r²SCAN run on HfNb3C2As2 in P3m1, no. 156 finished: ρλ product along the least favorable axis = 20.6 ×10⁻¹⁶ Ω m²
r2SCAN+rVV10 run on Sn4SI6 in C2/m, no. 12 finished: cell volume per atom = 35.8 Å³ per atom; vs measured: volume = 35.67 Å³/atom (diffraction)
r2SCAN+rVV10 run on Ag2AlTe3 in Cc finished: cell volume per atom = 30.3 Å³ per atom
r2SCAN+U run on Ba4SrMn2O9 in P321, no. 150 finished: mean atoms-in-molecules (AIM) basin volume for Ba = 23.5 Å3, mean atoms-in-molecules (AIM) basin volume for Sr = 17.1 Å3, mean atoms-in-molecules (AIM) basin volume for Mn = 6.8 Å3, mean atoms-in-molecules (AIM) basin volume for O = 13.9 Å3